Computed values

Task: estimate the PET-MAD-S 1.6 (machine-learned potential) result for VTaC₂ [P6̄, hexagonal].
Answer: C44 119.6 GPa, Poisson's ratio (Hill) 0.285, polycrystalline P-wave velocity 6.425 km s⁻¹, aggregate shear-wave velocity V_S 3.521 km s⁻¹ and elastic Debye temperature θ_D 527.3 K

Q: What does MACE-MPA-0 (machine-learned potential) give for ordered MnTe₀.₅Se₀.₅ [P3m1, trigonal]?
A: The C44 is 11.33 GPa.

Task: estimate the PBEsol result for ordered Sc₀.₅Ga₀.₅N [P4/mmm, tetragonal] (on the lattice of ScAlN2).
Answer: C44 162.6 GPa

Task: estimate the PET-OMat-S (machine-learned potential) result for MoVC₂ [R3̄m, rhombohedral].
Answer: C44 202.9 GPa, Poisson's ratio (Hill) 0.237, polycrystalline P-wave velocity 8.537 km s⁻¹, aggregate shear-wave velocity V_S 5.012 km s⁻¹ and elastic Debye temperature θ_D 775.4 K

Task: estimate the GFN1-xTB (tight binding) result for Co₃PtSi₄ [R3, rhombohedral].
Answer: C44 57.03 GPa, Poisson's ratio (Hill) 0.346, polycrystalline P-wave velocity 5.153 km s⁻¹, aggregate shear-wave velocity V_S 2.498 km s⁻¹ and elastic Debye temperature θ_D 359.4 K

Task: estimate the GFN1-xTB (tight binding) result for InGaAlAs3 [P3m1].
Answer: C44 12.70 GPa, Poisson's ratio (Hill) 0.367, empirically predicted hardness H_V 2.671 GPa, polycrystalline P-wave velocity 4.072 km s⁻¹, aggregate shear-wave velocity V_S 1.869 km s⁻¹ and elastic Debye temperature θ_D 217.9 K

Measurements on Au (Fm-3m) find a C44 of 42 GPa (fcc), a Poisson's ratio of 0.42, a longitudinal speed of sound of 3.2 km/s, a transverse speed of sound of 1200 m/s (293 K, hard drawn) and a Debye temperature of 162 K (calorimetric, limit T to 0 K).
Q: What does RPBE give for gold (Au)?
A: The C44 is 32.51 GPa, the Poisson's ratio (Hill) is 0.422, the polycrystalline P-wave velocity is 2.902 km s⁻¹, the aggregate shear-wave velocity V_S is 1.067 km s⁻¹ and the elastic Debye temperature θ_D is 135.7 K.

Task: estimate the PET-MAD-S 1.6+D3(BJ) (machine-learned potential) result for ordered InP₀.₅Sb₀.₅ [R3m, rhombohedral].
Answer: C44 21.06 GPa, Poisson's ratio (Hill) 0.308, empirically predicted hardness H_V 3.585 GPa, polycrystalline P-wave velocity 3.993 km s⁻¹, aggregate shear-wave velocity V_S 2.105 km s⁻¹ and elastic Debye temperature θ_D 226.4 K